formula; space group; system; method; result; experimental value
monoclinic Er2SrTe4; P2/m, no. 10; -; r²SCAN+rVV10; "theoretical density 6.21 g/cm3; signed distance to the hull of all other phases (positive above) 21 meV atom⁻¹"; -
tetragonal Bi4Mn4Ni; P4/mcc, no. 124; -; r²SCAN, with faces that a learned potential relaxed and DFT didn't; E_form of a 5 nm particle from MLFF-relaxed slabs not re-relaxed in DFT 0.074 eV atom⁻¹; -
rhombohedral CaHInOS2; R-3m, no. 166; -; an optimally tuned hybrid (PBE-based, with a spin-orbit correction); theoretical Eg,dir − Eg,fund (OT hybrid functional) 0.00 eV; -
CaMg2N2; P-3m1; -; r²SCAN; "modulus of rigidity (G) 82 GPa; Young's modulus (Y) 198 GPa"; -
antiperovskite FLi3Se; -; -; r²SCAN; ΔEf -2.06 eV atom⁻¹; -
orthorhombic O11Zr6; Pmm2, no. 25; -; HSE06; theoretical energy gap 1.16 eV; -
orthorhombic Mg3Ni4P4; Immm, no. 71; He_i center; r²SCAN; "binding energy (BE) of one additional He atom -2.46 eV; effective volume of one added helium atom 7.7 Å3; He-induced change in net cell magnetic moment (one atom added) 0.00 μ_B"; -
Ba3Hf2O7; I4/mmm; (001) surface; the study of adsorption in HSE06+D4 (starting from r²SCAN's structures); fluorine adsorption energy E_ads at the HSE06-D4 level 0.89 eV; -
rhombohedral CrLi2O4; R-3, no. 148; -; r²SCAN+U; volume 12.4 Å3/atom; volume = 12.68 Å³/atom (diffraction)
TiAgAl; P2/m; -; r²SCAN; "modulus of rigidity (G) 52 GPa; Young's modulus (Y) 135 GPa"; -
SrLa8Zr7N16; P-1; (03-1) surface; r²SCAN; E_surf 0.86 J m-2; -
orthorhombic Cu3Ni; Cmmm, no. 65; (001)-oriented surface; RPBE; RPBE adsorption energy of H -0.10 eV; -
monoclinic CaF5Ti; C2/c, no. 15; -; r²SCAN+U+rVV10; volume 14.8 Å3/atom; volume = 14.94 Å³/atom (293 K, diffraction)
Te15SeO48; R-3; -; r²SCANh; ΔEf -0.86 eV atom⁻¹; -
tetragonal Ca3GeNaSe3; P-42m, no. 111; -; r²SCAN; volume 25.9 Å3/atom; -
hexagonal Rh5Y; P6/mmm, no. 191; (20-21)-oriented surface; r²SCAN; E_surf 1.93 J m-2; -
tetragonal BaCaCs4H8; P4/nmm, no. 129; -; r²SCAN; "modulus of rigidity (G) 9 GPa; Young's modulus (Y) 23 GPa"; -
orthorhombic Bi2Ca4MgO6SiSr2; Cmcm, no. 63; -; r²SCAN; bulk modulus 57 GPa; -
hexagonal HfSc; P-6m2, no. 187; (11-22)-oriented surface; r²SCAN; work function Φ 3.36 eV; -
Pb4Ru4O13; F-43m; -; r²SCAN+rVV10; "maximum local magnetic moment 1.04 μ_B; magnetic polarization J 0.00 T; absolute value of the spin polarization at EF 0.00 %; energetic preference for ferromagnetism over the lowest-lying alternative ordering -121 meV per magnetic atom"; -
trigonal Al3CaO16RbSi5; P3, no. 143; -; r²SCAN+rVV10; volume 13.8 Å3/atom; -
tetragonal NiPt6Zn2; I4/mmm, no. 139; -; r²SCAN; "modulus of rigidity (G) 81 GPa; Young's modulus (Y) 216 GPa"; -
monoclinic CuLuS2; P2/m, no. 10; -; r²SCAN; ΔEf -1.55 eV atom⁻¹; -
tetragonal AuHfPd; P4/nmm, no. 129; -; r²SCAN; magnetic moment 0.00 μB/atom; -